Calculated properties

Within r2SCAN, tetragonal TaWB2 (I4_1md) is found to have a bulk modulus K of 330 GPa. In the lab, Ta0.5W0.5B (alloy, Cmcm) shows a bulk modulus of 337 GPa (radial X-ray diffraction in a diamond-anvil cell).
Within r2SCAN, orthorhombic CsAl3SnSb2 (Ama2) is found to have a bulk modulus K of 40 GPa.
Within r2SCAN, Ge3N4 (Pmn21) is found to have a bulk modulus K of 195 GPa. As measured, Ge3N4 (Fd-3m) has a bulk modulus of 254 GPa (room-temperature compression curve).
cubic YZr3Pt4Sn3Sb (P-43m) was studied in r2SCAN, where its bulk modulus K equals 135 GPa.
cubic Ga4ON3 (P-43m) was studied in r2SCAN, where its bulk modulus K equals 166 GPa.
3R-CuInO2 was studied in r2SCAN, where its bulk modulus K equals 140 GPa.
triclinic Zn3As2 (P-1) was studied in r2SCAN, where its bulk modulus K equals 60 GPa.
tetragonal Sn2Ge (P4_2/ncm) was studied in r2SCAN, where its bulk modulus K equals 48 GPa.
tetragonal V2MoSi (P4_2/mmc) was studied in r2SCAN, where its bulk modulus K equals 228 GPa.
tetragonal Ru2VSi (P4/mmm) was studied in r2SCAN, where its bulk modulus K equals 273 GPa.
ordered inverse spinel MgGa2O4 (P4_122) was studied in r2SCAN, where its bulk modulus K equals 198 GPa. Experiment gives MgGa2O4 (spinel, Fd-3m) a bulk modulus of 192 GPa (single crystal, 298 K, derived from measured elastic stiffnesses).
orthorhombic Cu2GeO3 (Cmc2_1) was studied in r²SCAN+U, where its bulk modulus K equals 37 GPa.